Calculated properties

Compound & Symmetry & measured & Functional & Remark & Volume [Å³/atom] \\
\hline
CrBr3 & R-3 & volume = 25.74 Å³/atom (diffraction) & vdW-DF2 & - & 28.9 \\
AlSb & F-43m & volume = 28.86 Å³/atom (diffraction) & MS2 & - & 29.4 \\
orthorhombic lanthanum scandate & - & volume = 13.31 Å³/atom (diffraction) & DFT-PBEsol & - & 13.1 \\
ZrFe6Si6 & P6/mmm & - & DFT-PBEsol & not the ground state & 12.1 \\
L11 PtCu & R-3m & - & MACE-MPA-0 (machine-learned potential) & - & 14.0 \\
Al$_{4}$As$_{3}$Sb & R3m, #160 & - & DFT-PBE & - & 25.1 \\
InGa$_{3}$Se$_{4}$ & P3m1, #156 & - & PET-OMAD-S+D3(BJ) (machine-learned potential) & - & 24.0 \\
HfZrH$_{4}$ & C2/m, #12 & - & PET-MAD-S 1.6 (machine-learned potential) & doubtful: it relaxed to a cell whose proportions differ from the given one's by over 8% & 9.0 \\